Computed values

Mg3CdS4 (R-3m); HSEsol; computed bandgap 2.83 eV
(H3O)2TiF6 (P41212); r2SCAN+rVV10; computed bandgap 5.46 eV
orthorhombic KNaPtTe2 (#36); r2SCAN+rVV10; computed bandgap 1.09 eV
monoclinic ordered Mg0.8Zn0.2Se (#4); DD-r2SCANH with spin-orbit coupling; computed bandgap 4.16 eV
trigonal RhAuSn2 (#164); r2SCAN; computed bandgap 0.00 eV
tetragonal AgGaTe2 (#122); an optimally tuned hybrid with spin-orbit coupling; computed bandgap 1.15 eV [measured: band gap 1.31 eV (chalcopyrite, 300 K, direct)]
Ti3SnO8 (Cmmm); HSE06; computed bandgap 3.42 eV
tetragonal VZnAl2 (#123); r2SCAN; computed bandgap 0.00 eV
orthorhombic Lu3TaO7 (#20); r2SCANh; computed bandgap 4.79 eV
rhombohedral Ni2FeSbO6 (#146); HSE06; computed bandgap 3.39 eV
hexagonal LiSnP (#186); HSE06; computed bandgap 0.94 eV
alpha-GeSe (Pnma); r2SCAN+D4; computed bandgap 1.08 eV [measured: band gap 1.2 eV (optical)]